Calculated properties

compound	symmetry	system	theory	result	experiment
lead bismuth titanium oxide (Pb₂Bi₂Ti₄O₁₃)	Imm2	-	HSE	theoretical minimum direct band gap 2.43 eV; bandgap calculated with spin–orbit coupling (SOC) 1.79 eV; density 7.53 g cm⁻³; formation energy with respect to competing phases 53 meV per atom	-
bismuth iron oxide (Bi₂₅FeO₃₉)	P1	-	r2SCAN+U	E_form -1.38 eV per atom	Bi25FeO39 (I23): formation enthalpy -7701 kJ/mol (298.15 K, solution calorimetry)
Li₃(O₂)₂	P6̄m2	-	r²SCAN	density 2.35 g cm⁻³; formation energy with respect to competing phases 24 meV per atom; energy of cohesion 3.57 eV per atom	-
bismuth oxide (Bi₂O₃)	R3̄c	-	r2SCANh	V/N 16.1 Å^3/atom	Bi2O3 (P-421c): volume 16.91 Å³/atom (diffraction)
HAsTeO5	P21/c	-	HSE06+D3	magnetization M 0.00 Bohr magnetons per atom	-
MgAl3ON3	Pmn21	-	r²SCAN	shear elastic modulus 100 GPa; modulus of elasticity 253 GPa	-
InGaO₃ II	-	temperature: 300	Boltzmann equation in r2SCAN	r2SCAN BTE lattice thermal conductivity at room temperature, averaged over x, y and z 23.75 W m-1 K-1; lattice thermal conductivity along the least conductive direction at room temperature (r2SCAN) 22.1 W m-1 K-1; κ_ph anisotropy ratio (max/min, 300 K, r2SCAN-BTE) 1.11; ⟨Γ/ω⟩ (phonon BTE, r2SCAN, 300 K) 1.57 %; wave-like tunneling fraction of the lattice thermal conductivity at room temperature from the Boltzmann transport equation with r2SCAN 1.23 %	-
BaCaSn₆ intermetallic	P4/mmm	-	LDA	shear elastic modulus 29 GPa; modulus of elasticity 74 GPa	-
Zn₄AlSbTe₄	R3m	-	HSE06+D3	E_form -0.45 eV per atom	-
příbramite (CuSbSe₂)	Pnma	-	r2SCAN+rVV10	V/N 23.4 Å^3/atom	-
manganese platinum oxide (MnPt₃O₈)	P2/m	-	r²SCAN	Λ_50 at room temperature (phonon BTE, r2SCAN) 109.1 nm; Γ_4ph/Γ_total of heat-carrying phonons at room temperature (r2SCAN, BTE) 2.9 %	-
lanthanum iridium boride (LaIr₃B₂)	P6/mmm	-	revTPSS	density 14.94 g cm⁻³; DOS(E_F) 0.39 per eV per atom	-
(NO)(BF₄)	Pnma	-	HSE06+D3	theoretical band gap 4.84 eV	-
HfTa₃Nb₄ intermetallic	Im3̄m	spin-orbit: if heavy	Eliashberg theory (on r2SCAN's linear response, with PBEsol's spin-orbit correction)	isotropic Eliashberg T_c 15.4 K; anisotropic Eliashberg T_c (r2SCAN, with any spin-orbit correction) 15.7 K; electron-phonon coupling strength 1.53; r2SCAN logarithmically averaged phonon energy ħω_log, with the spin-orbit coupling correction if any 11.6 meV; Sommerfeld coefficient γ (r2SCAN, SOC-corrected where applicable) 69.74 mJ/(mol K²); clean-limit London penetration depth (r2SCAN, with any spin-orbit correction) 41 nm	-
Zr5Al2AsN	C2/c	-	r²SCAN	bulk modulus K 134 GPa	-
Ni3InGa2	P6/mmm	compare: mixture	RPBE against the same mixture	RPBE energy relative to the mixture of competing phases -7 meV per atom	-
Sn₆I₅Cl₇	Pmn2₁	carriers: electrons	HSE06 with spin-orbit coupling where it matters, over all directions	electron effective mass m* 0.59 mₑ	-
titanium niobium carbide (TiNb₂C₃)	P3̄m1	-	linear response in r2SCAN	electron-phonon coupling strength 0.73	-
InSbSe₃	C2/m	temperature: 600, bands: hse06, carriers: electrons, doping: 19	strained cells' stresses (r2SCAN+rVV10)	P-wave modulus M as provided to AMSET 47 GPa	-
sodium aluminum oxide (NaAlO₂)	P2₁/c	-	GGA-PBEsol	ε_s 6.6	-
CaMg2Sb2	Fdd2	(001) surface	r2SCAN+rVV10	surface energy 0.62 J/m^2	-
iron platinum scandium oxide (FePt₂ScO₆)	Cccm	-	r2SCAN+U	largest atomic magnetic moment 3.97 Bohr magnetons; μ_0M 0.00 T; magnetic energy difference ΔE = E_other − E_FM (lowest-energy other order) -8.4 meV per magnetic atom	-
Sc3Se4	Cmmm	-	r2SCAN, harmonic	min. optical phonon freq. at Γ (DFT-r2SCAN, neg. if imag.) 99 cm^-1; maximum Γ-point phonon frequency ω_max (r²SCAN, no non-analytic term correction) 295 cm^-1; softest cell-doubling zone-boundary phonon in r2SCAN (imaginary frequencies given as negative) 57 cm^-1; r2SCAN imaginary soft-mode frequency (most negative value, 0 if none) 0 cm^-1; max. phonon freq. (r2SCAN) 295 cm^-1; mean vibrational frequency from the r²SCAN functional 167 cm^-1	-
MgSi₂C₂	R3̄m	temperature: 300	Boltzmann equation in the hybrid HSE06	mean phonon thermal conductivity at room temperature from Boltzmann transport with the HSE06 hybrid functional 54.83 W m-1 K-1; lattice contribution to the thermal conductivity at room temperature, minimized over direction (Boltzmann equation, HSE06 hybrid functional) 35.93 W m-1 K-1; ratio of κ_L along the most conductive direction to that along the least conductive at room temperature (Boltzmann transport, HSE06) 1.79; HSE06-BTE average phonon linewidth normalized by frequency at room temperature 0.40 %; HSE06 BTE fraction of phonon thermal conductivity arising from intermode tunneling at room temperature 0.00 %	-